First-principles data

Zn4Fe2O7 in C2/m by r2SCAN+U -> shear modulus G 21 GPa, E-modulus 54 GPa
CsInSb in C2/m by r2SCAN+rVV10 -> ρ_calc 5.03 g/cm³, decomposition energy (negative if stable) 30 meV atom⁻¹, cohesive energy of the solid 2.59 eV/atom
Ta3W3Re2C5N3 in Pmm2 by r2SCAN -> ρ_calc 15.61 g/cm³, decomposition energy (negative if stable) 77 meV atom⁻¹, cohesive energy of the solid 7.72 eV/atom, density of states at the Fermi level 0.21 per eV per atom
M'-type YTaO4 by r2SCAN -> cell volume per atom 12 Å3/atom; vs experimental value: volume = 12.22 Å³/atom (diffraction)